DFT results

Calculations on BaMgSbF [P4/nmm] with rev-vdW-DF2 yield a mean atomic volume of 27 Å^3/atom. With BEEF-vdW, we obtain for Zr₄AuSnC₂ [P6̄m2] a mean atomic volume of 18 Å^3/atom. With DFT-r2SCAN, we obtain for K₂SrSiO₄ [I4̄2m] a mean atomic volume of 17 Å^3/atom. With DFT-r2SCAN, we obtain for Mg₂OS [Pmmn] (-0.8% biaxial strain parallel to (001)) a mean atomic volume of 14 Å^3/atom. Calculations on α-TeO₂ (+2.4% strain applied along the [100] axis) with r2SCAN+rVV10 yield a mean atomic volume of 15 Å^3/atom. Experiment gives unstrained TeO2 (P41212) a volume of 14.66 Å³/atom (diffraction). With rSCAN, we obtain for ZrAgZn₂ [Fm3̄m] a mean atomic volume of 17 Å^3/atom. With MS2, we obtain for AuSnAs [R3m] a mean atomic volume of 29 Å^3/atom. With SevenNet-l3i5 (machine-learned potential), we obtain for Nb2TiSiC4 [P3m1] a mean atomic volume of 13 Å^3/atom. With MACE-MPA-0 (machine-learned potential), we obtain for CdPb₂S₃ [Immm] a mean atomic volume of 25 Å^3/atom. With PET-OMat-S (machine-learned potential), we obtain for Sr2Fe2OSe2F2 [I4/mmm] (at 12 GPa) a mean atomic volume of 16 Å^3/atom. Calculations on Hf₄RhIn [P4/mmm] with vdW-DF3-opt2 yield a mean atomic volume of 20 Å^3/atom. Calculations on BaSn₂ [Pnma] with DFT-PBEsol yield a mean atomic volume of 34 Å^3/atom. Experimentally, BaSn2 (P-3m1) has a volume of 34.65 Å³/atom (293 K, diffraction). Calculations on MoIrGe [Imma] with DFT-HSE06 yield a mean atomic volume of 15 Å^3/atom. With PET-OMat-S (machine-learned potential), we obtain for InGa₂PSb₂ [P3m1] (at p = 2 GPa) a mean atomic volume of 28 Å^3/atom. Calculations on ordered Mg₀.₅Zn₀.₅Se [P4̄m2] (+1.5% biaxial strain parallel to (001)) with mBEEF yield a mean atomic volume of 25 Å^3/atom. Calculations on In₂AlBP₄ [Amm2] with TPSSh yield a mean atomic volume of 21 Å^3/atom. With DFT-PBEsol, we obtain for MgAg₂SnSe₄ [I4̄2m] a mean atomic volume of 27 Å^3/atom. With AM05, we obtain for TiIn₃ [I4/mmm] a mean atomic volume of 21 Å^3/atom. Calculations on Zn3Se2S [Cmc21] with SOGGA11 yield a mean atomic volume of 23 Å^3/atom. Calculations on Nb₂TaV₃ [R3̄m] with r2SCAN+D3(BJ)-ATM yield a mean atomic volume of 16 Å^3/atom. Calculations on MgInBr₂Cl [P4/mmm] (+1% strain applied along the [110] axis) with DFT-r2SCAN yield a mean atomic volume of 28 Å^3/atom. Calculations on Ga₂AlPSb₂ [P3m1] (-1% biaxial strain parallel to (101̄0)) with DFT-HSE06 yield a mean atomic volume of 26 Å^3/atom. With DFT-r2SCAN, we obtain for TiZrSnC [P6₃mc] a mean atomic volume of 16 Å^3/atom. With BLYP, we obtain for KLiS [P-6m2] a mean atomic volume of 24 Å^3/atom.